Computed values

Task: estimate the DFT-HSE06 result for a (11-20)-oriented surface of AlGa2As2Sb (space group P3m1) (8.2 Å film).
Answer: ionization potential 5.32 eV

Task: estimate the PBE+D3 result for the (010) surface of InGaS3 (space group Cm) (3.8 Å film).
Answer: ionization potential 6.20 eV

Q: What does vdW-DF-cx give for a (100)-oriented surface of t-HfO2 (5.3 Å film)?
A: The ionization potential is 4.61 eV.

As measured, ZrS2 (P-3m1) has an ionisation energy of 6.9 eV (single crystal, (001) face, photoemission threshold).
Q: What does r²SCAN+rVV10 give for a two-dimensional structure of ZrS2 (space group P63mc) (1 layer)?
A: The ionization potential is 6.73 eV.

Task: estimate the DFT-PBEsol result for a two-dimensional structure of Ga2Al2Te2SeS (remark: doubtful).
Answer: ionization potential 5.68 eV

Q: What does PBE+D3 give for a sheet of β-InSe (space group P63/mmc) (3 layers)?
A: The ionization potential is 5.51 eV.

Task: estimate the HSE06@PBE result for a (11-20)-oriented surface of Al2AsSb (space group P3m1) (4.2 Å film).
Answer: ionization potential 5.82 eV

Task: estimate the PBE+D3(BJ) result for a sheet of BiSbSeTe2 (space group R3m) (3 layers) (remark: doubtful).
Answer: ionization potential 4.42 eV

Q: What does PBE+D4 give for the (110) surface of diaspore (HAlO2) (space group Pnma) (5.5 Å film) (remark: doubtful: the cells may differ in a second way, such as a distortion that only some of them made, so their differences needn't come from the stated change)?
A: The ionization potential is 6.91 eV.

Task: estimate the PBE+D3(BJ) result for a two-dimensional structure of LiOH (space group P4/nmm) (4 layers).
Answer: ionization potential 4.93 eV

When AlAs (F-43m) is measured, the ionisation energy is 6 eV.
Task: estimate the RPBE+D3 result for a (11-20)-oriented surface of wurtzite AlAs (space group P63mc) (10.0 Å film).
Answer: ionization potential 5.38 eV

Q: What does PW91 give for a (11-20)-oriented surface of Mg2SSe (space group R3m) (18.2 Å film)?
A: The ionization potential is 6.24 eV.

Task: estimate the DFT-PBE result for a (110)-oriented surface of thortveitite-type In2Ge2O7 (space group C2/m) (10.6 Å film).
Answer: ionization potential 7.39 eV

Q: What does DFT (LDA) give for a (001)-oriented surface of ZnMg2O3 (space group Immm) (18.2 Å film)?
A: The ionization potential is 4.58 eV.

Task: estimate the DFT-r2SCAN result for a (001)-oriented surface of marcasite FeTe2 (7.7 Å film) (remark: doubtful).
Answer: ionization potential 4.87 eV

Q: What does DFT-PBEsol give for a (001)-oriented surface of TaNO (space group C2/m) (12.8 Å film)?
A: The ionization potential is 6.10 eV.

Q: What does DFT-PBEsol give for a (10-10)-oriented surface of SnPbS2 (space group R-3m) (8.3 Å film)?
A: The ionization potential is 4.57 eV.

Task: estimate the PBE+D3(BJ) result for a two-dimensional structure of InTeI (space group P21/c) (2 layers).
Answer: ionization potential 5.74 eV

Q: What does HSE06@PBE give for the (001) surface of B-Ta2O5 (space group C2/c) (8.0 Å film)?
A: The ionization potential is 9.49 eV.

Task: estimate the PBE+D3(BJ) result for a two-dimensional structure of ScAuSSe (space group P3m1) (1 layer) (remark: doubtful).
Answer: ionization potential 5.04 eV

Q: What does DFT-PBEsol give for a (100)-oriented surface of CdMg4S5 (space group I-4m2) (8.1 Å film)?
A: The ionization potential is 6.18 eV.

Task: estimate the HSE06@PBE result for a (010)-oriented surface of HfCs2S3 (space group P21/m) (7.7 Å film).
Answer: ionization potential 4.99 eV

In the lab, TiO2 (P42/mnm) shows an ionisation energy of 7.36 eV (single crystal, (001) face, photoelectron spectroscopy).
Q: What does DFT-PBE give for a (001)-oriented surface of TiO2(B) (space group C2/m) (12.7 Å film)?
A: The ionization potential is 6.91 eV.

Q: What does PBE+D4 give for the (11-20) surface of rhombohedral BiAlO3 (space group R3c) (8.0 Å film)?
A: The ionization potential is 5.75 eV.